DFT results

PET-MAD-S 1.6 (machine-learned potential) gives LaSnPb2 (P4/mmm, tetragonal) a formation energy of -0.58 eV atom⁻¹. PET-OMAD-S (machine-learned potential) gives HfZr3O8 (Amm2) (+1.5% uniaxial strain along [100]) an atomic volume of 11.1 Å3/atom. LDA predicts that Cd2Mg2S3Te (P3m1, trigonal) has an atomic volume of 24.8 Å3/atom. r2SCAN gives zinc-blende magnesium sulphide (remark: doubtful: it includes the strain energy of another functional's geometry) a formation energy of -1.67 eV atom⁻¹. In experiments on MgS (Fm-3m), the formation enthalpy is -333 kJ/mol. LDA gives tetragonal BaO2 (I4/mmm) a calculated Eg (direct) of 2.099 eV. PBE gives SrPbTi2O6 (P4/mmm, tetragonal) (-1.2% biaxial strain parallel to (001)) (remark: doubtful) a harmonic mean of the directional hole effective masses of 1.413 m0. PBE+D3(BJ) predicts that Ba3Ge2 (P43212, tetragonal) has a B0 of 30 GPa. PET-OMAD-S (machine-learned potential) gives indium monotelluride (InTe) (Immm, orthorhombic) a Debye temperature from elastic wave velocities of 189.9 K. In the lab, InTe (I4/mcm) shows a Debye temperature of 169 K (single crystal, calorimetric, T^3 term of the specific heat).